Computed values

crystal	space group	case	method	remark	result	measured
Zr2Ti3Ir	R-3m	-	r2SCAN meta-GGA	-	electronic DOS in a window of about ±0.2 eV centered on the Fermi energy 1.101 states/eV per atom	-
TiMo2Si2C5	P3m1	-	HSE06 hybrid DFT	doubtful: the k-mesh, or the interpolation on it, may be too coarse	electronic DOS in a window of about ±0.2 eV centered on the Fermi energy 0.271 states/eV per atom	-
Ta2O5	Pmmn	-2% uniaxial strain along [001]	r2SCAN meta-GGA	-	strain energy per atom 8.305 meV atom⁻¹; applied uniaxial stress (σ > 0 for tension) -11.70 GPa	-
zinc blende aluminum monophosphide	-	-1.5% biaxial strain in the (111) plane	DFT (PBEsol)	without LO-TO splitting	ω$_{max}$(Γ) 446 cm-1	unstrained AlP (F-43m): zone-centre TO phonon 54.6 meV (300 K)
Rb2SnBrCl3I2	Fmm2	-	DFT (PBEsol)	-	largest normal-mode wavenumber at the simulation cell's Brillouin-zone center 280.9 cm-1	-
FeCu$_{3}$Si$_{6}$N$_{6}$	P$\bar{3}$1m	-	SCAN	-	electronic DOS in a window of about ±0.4 eV centered on the Fermi energy 0.695 states/eV per atom	-
T′-La2PdO4	I4/mmm	-	HSE06 hybrid DFT	-	cell volume per atom 14.7 Å³/atom	volume 14.82 Å³/atom (diffraction)
Rh3Pt	Pm-3m	-	PET-MAD-S 1.6 (machine-learned potential)	-	E$_{form}$ -0.07 eV/atom	-